| Formula | Space group | System | Theory | Remark | Result | experimental value |
|---|---|---|---|---|---|---|
| tetragonal GaAl2PAs2 | No. 119 | - | PBEsol on HSE06 bands + SOC | - | isotropically averaged electron mobility μ_e at room temperature 363.8 cm²/Vs; electron mobility in the ab plane at room temperature 329.3 cm²/Vs; mobility of electrons parallel to the c axis at room temperature 432.8 cm²/Vs; electron mobility (strain-plane average, 300 K) 329.3 cm²/Vs; μ_n (300 K, normal to strain plane) 432.8 cm²/Vs; μ_h (300 K, directional average) 246.0 cm²/Vs | - |
| rhombohedral Ga3Al2P4As | No. 160 | - | r2SCAN+D4 | - | ΔH_f -0.6 eV/atom | - |
| MoB3 | R-3m | +0.8% biaxial strain in the (0001) plane | HSE06 | - | calculated band gap E_g 0.0 eV | - |
| orthorhombic BeZn4Se3Te2 | No. 44 | - | PBEsol | - | ΔH_f -0.5 eV/atom | - |
| La5Ag | P4/mmm | +3% biaxial strain in the (110) plane | r2SCAN | - | wavenumber of the lowest-lying optical phonon at the Brillouin zone centre (negative if imaginary) 35.71 cm⁻¹ | - |
| rhombohedral SnGeO3 | No. 148 | - | r2SCAN+rVV10 | without LO-TO splitting | highest phonon wavenumber at q = 0 (without LO–TO splitting) 730 cm⁻¹ | - |
| tetragonal LiAlSiO4 | No. 82 | - | PET-MAD-S 1.6 (machine-learned potential) | - | Hill shear modulus 43.73 GPa; Hill-averaged Young's modulus 107.2 GPa; C11 108.1 GPa; C12 23.97 GPa; C13 54.89 GPa; C33 111.6 GPa | - |
| monoclinic Cu2In2SeSTe2 | No. 5 | - | PBEsol | - | Hill shear modulus 21.91 GPa; Hill-averaged Young's modulus 58.44 GPa; Poisson's ratio (Voigt–Reuss–Hill average) 0.334; isotropic aggregate V_P 3.885 km/s; aggregate shear-wave velocity V_S 1.941 km/s; θ_D^el 219.4 K | - |
| trigonal In2AlP2As | No. 156 | - | rSCAN | - | m_h* (harmonic average over directions) 0.211 mₑ | - |
| rhombohedral In3Al2As3Sb2 | No. 160 | -1.5% biaxial strain in the (10-10) plane | r2SCAN | - | average volume per atom 28 Å³/atom | - |
| GaAlP2 | P-4m2 | -0.5% biaxial strain in the (001) plane | r2SCAN | - | wavenumber of the lowest-lying optical phonon at the Brillouin zone centre (negative if imaginary) 130.1 cm⁻¹; mean κ_lat (T = 300 K) 54.71 W/(m K); κ_lat ⊥ c at room temperature 58.26 W/(m K); κ_L along the c axis at room temperature 47.61 W/(m K); average lattice thermal conductivity of the isotopically pure crystal at room temperature 56.37 W/(m K) | - |
| tetragonal Ga2AlN3 | No. 119 | -0.75% biaxial strain in the (110) plane | HSE06 | - | calculated E_g^dir 3.788 eV | Ga2AlN3 (alloy, P63mc): band gap = 4.09 eV (film, photoluminescence peak) |
| tetragonal AlPSe4 | No. 82 | on the lattice of AlPS4 | MN12-SX | - | calculated band gap E_g 1.9 eV | - |
| solid hydrogen peroxide (HO) | No. 92 | at 6 GPa | HSE06+D3 | - | calculated E_g^dir 7.426 eV | - |
| orthorhombic CaAl2Te2Se2 | No. 30 | on the lattice of SrAl2Te2Se2 | PBEsol | without LO-TO splitting | highest phonon wavenumber at q = 0 (without LO–TO splitting) 398 cm⁻¹ | - |
| monoclinic InAl7N5AsP2 | No. 6 | - | LDA | - | average volume per atom 14 Å³/atom | - |
| SrLaAg2As2 | P-3m1 | on the lattice of SrLaAg2Sb2 | LDA | - | DOS near E_F (about ±0.2 eV) 0.462 states/eV per atom | - |
| HRhS2 | Pmn21 | +2% biaxial strain in the (010) plane, other dimensions held | BEEF-vdW | - | wavenumber of the lowest-lying optical phonon at the Brillouin zone centre (negative if imaginary) 77.42 cm⁻¹ | - |
| rhombohedral VCrO2 | No. 166 | - | r2SCAN | not the ground state; doubtful: it relaxed to a cell whose proportions differ from the given one's by over 8% | average volume per atom 12 Å³/atom | - |
| SnH4 | I-43m | - | HSE06+D3 | - | ρ 2.304 g/cm³; average nearest-neighbor distance 1.704 Å; cell parameter a 5.614 Å; mean bond length between the Sn site and its 4 nearest neighbours 1.704 Å | - |
| rhombohedral Ga5Al2P3Sb4 | No. 160 | - | PBEsol | without LO-TO splitting | highest phonon wavenumber at q = 0 (without LO–TO splitting) 431 cm⁻¹ | - |
| trigonal YZrSnC | No. 164 | on the lattice of ScZrSnC | PBEsol | - | DOS near E_F (about ±0.2 eV) 0.353 states/eV per atom | - |
| trigonal Na2PdC2 | No. 164 | -3.6% uniaxial strain along [0001] | HSE06 | - | cell parameter a 4.517 Å; c 5.064 Å; ρ 3.274 g/cm³; average nearest-neighbor distance 1.939 Å; d_min(Pd–first shell) 1.911 Å; longest Pd bond length in the first coordination shell 1.911 Å | unstrained Na2PdC2 (P-3m1): a = 4.464 Å (powder diffraction) |
| orthorhombic Mo3B4 | No. 71 | - | LDA | doubtful: it includes the strain energy of another functional's geometry | ΔH_f -0.5 eV/atom | - |